| Crystal | Space group | Functional | V/N [Å3/atom] | experiment |
|---|---|---|---|---|
| HfTiCoH4 | R3m | r²SCANh | 9.2 | - |
| KCrCl3 | P21/c | r²SCAN+U+rVV10 | 23.9 | - |
| KVP2S7 | C2 | DFT-PBE | 25.4 | volume = 23.32 Å³/atom (diffraction) |
| U2BeN | Cmcm | DFT-r2SCAN | 16.3 | - |
| RbCuF4 | Cmcm | DFT-r2SCAN | 15.7 | - |
| Na2Zn3S4 | Ibam | r²SCAN+rVV10 | 20.3 | - |
| double perovskite Sr2HoTaO6 | - | DFT-HSE06 | 14.0 | - |
| NiAs-type MnSe | - | r²SCAN+rVV10 | 19.4 | MnSe (P63mc): volume = 24.70 Å³/atom (diffraction) |
| LiTiCl3 | R3c | r²SCAN+U+rVV10 | 20.3 | - |
| CoO2 | Pnma | DFT-r2SCAN | 9.1 | CoO2 (Cm): volume = 10.12 Å³/atom (diffraction) |
| A15 Mo3Si | Pm-3n | DFT-r2SCAN | 14.6 | volume = 14.61 Å³/atom (diffraction) |
| Ni7Si4P8 | C2/m | DFT-PBE | 13.6 | - |
| Tl2PtS2 | Pbam | r²SCAN+rVV10 | 23.6 | - |
| mawsonite (Cu6Fe2SnS8) | - | DFT-r2SCAN | 17.9 | volume = 18.22 Å³/atom (diffraction) |
| K6HgCl8 | Fm-3m | r²SCAN+rVV10 | 31.5 | - |
| fluorite-type ScH2 | Fm-3m | DFT-r2SCAN | 9.0 | volume = 9.12 Å³/atom (diffraction) |